Calculated properties

* AgAu3O4 (C2/m): vdW-DF3-opt2 formation energy per atom -0.14 eV/atom
* alpha-RuP4 (P2_1/c), without spin polarization: r2SCAN formation energy per atom -0.51 eV/atom
* NaMnP2O7 (P1): r2SCAN+U formation energy per atom -2.40 eV/atom
* Mg2Mn2Ta2O9 (P-3c1): r2SCAN+U formation energy per atom -2.90 eV/atom
* Ti4Rh5Sn6 (R-3m): r2SCAN formation energy per atom -0.60 eV/atom
* MoIBr2 (Cmcm): r2SCAN+U formation energy per atom -0.74 eV/atom
* Ca4SbAsO (I4mm): r2SCAN formation energy per atom -1.91 eV/atom
* RbSiF5 (Pna2_1): r2SCAN formation energy per atom -3.40 eV/atom
* LaTh3 (Pm-3m): r2SCAN formation energy per atom 0.04 eV/atom
* BiThO3F (P4/nmm): r2SCAN formation energy per atom -3.03 eV/atom
* NaZnGe (P6_3/mmc): PBE formation energy per atom -0.05 eV/atom
* Mg2Ni3O5 (C2/m): r2SCAN formation energy per atom -1.88 eV/atom
* WB3P5 (P6_3mc): r2SCAN formation energy per atom -0.43 eV/atom
* TaNbN2 (Pmm2), without spin polarization: r2SCAN formation energy per atom -1.34 eV/atom
* TiRuF6 (R-3): r2SCAN+rVV10 formation energy per atom -2.83 eV/atom
* Ca7Sb3ON (I4mm): r2SCAN+rVV10 formation energy per atom -1.64 eV/atom
* BaMg2Ga2N4 (Cm): r2SCAN formation energy per atom -0.80 eV/atom
* KCr2O4 (P2_1/m): PBE formation energy per atom -1.95 eV/atom
* Ta4CN3 (R3m): r2SCAN formation energy per atom -1.14 eV/atom
* LiMn2Cr2O8 (Imm2): r2SCAN formation energy per atom -2.14 eV/atom
* Na2BaFeO5 (P4/nmm): r2SCAN+U formation energy per atom -1.73 eV/atom
* Ag3CuF6 (I4/m): HSE06 formation energy per atom -1.30 eV/atom
* Na3GdF6 (R-3): r2SCAN+rVV10 formation energy per atom -3.49 eV/atom
* La2Pd2In (P4/mbm): r2SCAN formation energy per atom -0.90 eV/atom
* MoCl4 (Cmmm): r2SCAN+rVV10 formation energy per atom -1.13 eV/atom; vs lab value: MoCl4 (α): formation enthalpy = -479.5 kJ/mol (298.15 K)
* SrCa5P4 (C2): LAK formation energy per atom -1.25 eV/atom
* TlCd2Cl5 (P-3m1): HSEsol formation energy per atom -1.16 eV/atom
* CuNi2Cl7 (P2/c): r2SCAN formation energy per atom -0.83 eV/atom
* Ba12Cr9Sb3O34 (R3): r2SCAN+U formation energy per atom -2.62 eV/atom
* Sc3TlN (Pm-3m): PBE formation energy per atom -1.06 eV/atom
* NaHF2 (I4/mcm): HSE06 formation energy per atom -2.29 eV/atom; vs lab value: NaHF2 (R-3m): formation enthalpy = -2.385 eV/atom (298.15 K, evaluated thermochemical table)
* NaSnF3 (P6_3mc): r2SCAN formation energy per atom -2.62 eV/atom